Calculated properties

At the r2SCANh level, GaSiAs (P212121) shows a cell volume per atom of 19.8 Å³/atom.
At the r²SCAN level, Ba3GaN3HF (P-1) shows a cell volume per atom of 18.4 Å³/atom.
According to PBEsol, AlSi2P (R3m) has a cell volume per atom of 20.4 Å³/atom.
At the r²SCAN level, CsBa5Ru2H12OF (P4/m) shows a cell volume per atom of 15.1 Å³/atom.
At the r2SCAN+D4 level, Ge2Si3As (R-3m) shows a cell volume per atom of 21.9 Å³/atom.
At the r²SCAN level, Fe6CoSn (R-3m) shows a cell volume per atom of 12.7 Å³/atom.
According to r²SCAN, Ca2PtZn2P3 (P63/mmc) has a cell volume per atom of 19.4 Å³/atom.
At the r2SCAN+U level, Cs2Mo4O13 (R3) shows a cell volume per atom of 16.8 Å³/atom.
According to r²SCAN, Hf4Ni4GaGe2Sb (I-42m) has a cell volume per atom of 17.0 Å³/atom.
According to r2SCAN+U, Ta6V3O11 (P-3m1) has a cell volume per atom of 11.5 Å³/atom.
According to r²SCAN, CuAg2Ge2Si3P6 (I-42m) has a cell volume per atom of 18.4 Å³/atom.
According to r2SCAN+rVV10, Cs2CdGeO4 (Pca21) has a cell volume per atom of 19.2 Å³/atom.
According to r²SCAN, BaPb2 (Pnma) has a cell volume per atom of 38.8 Å³/atom.
According to HSE06+D3, Ga2As2H2ICl (R3m) has a cell volume per atom of 22.3 Å³/atom.
When V2O5 (Pmmn) is measured, the volume is 12.65 Å³/atom (diffraction). At the r²SCAN level, V2O5 (Fdd2) shows a cell volume per atom of 18.2 Å³/atom.
At the r²SCAN level, SnBiPSe (R3m) shows a cell volume per atom of 26.7 Å³/atom.